Simulation summary

Formula; Symmetry; Method; Result; experiment
AcBiBa₂O₆; Fm3̄m; r2SCAN, harmonic; "lowest zone-center optical phonon frequency from r2SCAN (imaginary modes shown as negative) -156 cm^-1; highest q = 0 phonon frequency from the analytic part of the r2SCAN dynamical matrix 688 cm^-1; lowest r2SCAN phonon frequency at zone-boundary points q = G/2 (negative if imaginary) -143 cm^-1; softest unstable phonon frequency calculated with the r2SCAN functional (negative, or 0 if there is none) -156 cm^-1; highest frequency in the r²SCAN phonon dispersion 690 cm^-1; ω_tilt of the octahedra in r2SCAN (< 0 if imaginary) -156 cm^-1"; -
Sb₂S₃ (antimony trisulfide); I4̄3d; r2SCAN, harmonic; "lowest zone-center optical phonon frequency from r2SCAN (imaginary modes shown as negative) 9 cm^-1; highest q = 0 phonon frequency from the analytic part of the r2SCAN dynamical matrix 352 cm^-1; lowest r2SCAN phonon frequency at zone-boundary points q = G/2 (negative if imaginary) 13 cm^-1; softest unstable phonon frequency calculated with the r2SCAN functional (negative, or 0 if there is none) 0 cm^-1; highest frequency in the r²SCAN phonon dispersion 360 cm^-1; first moment of the normalized r2SCAN phonon density of states 170 cm^-1"; -
As2O3; Fdd2; r2SCAN+rVV10, harmonic; "lowest zone-center optical phonon frequency from r2SCAN (imaginary modes shown as negative) 19 cm^-1; highest q = 0 phonon frequency from the analytic part of the r2SCAN dynamical matrix 832 cm^-1; lowest r2SCAN phonon frequency at zone-boundary points q = G/2 (negative if imaginary) 11 cm^-1; softest unstable phonon frequency calculated with the r2SCAN functional (negative, or 0 if there is none) 0 cm^-1; highest frequency in the r²SCAN phonon dispersion 836 cm^-1; first moment of the normalized r2SCAN phonon density of states 358 cm^-1"; As2O3 (P21/c): highest zone-centre phonon = 814 cm⁻¹ (Raman)
La3HgN; Pm-3m; r2SCAN, harmonic; "lowest zone-center optical phonon frequency from r2SCAN (imaginary modes shown as negative) 43 cm^-1; highest q = 0 phonon frequency from the analytic part of the r2SCAN dynamical matrix 292 cm^-1; lowest r2SCAN phonon frequency at zone-boundary points q = G/2 (negative if imaginary) -45 cm^-1; softest unstable phonon frequency calculated with the r2SCAN functional (negative, or 0 if there is none) -45 cm^-1; highest frequency in the r²SCAN phonon dispersion 360 cm^-1"; -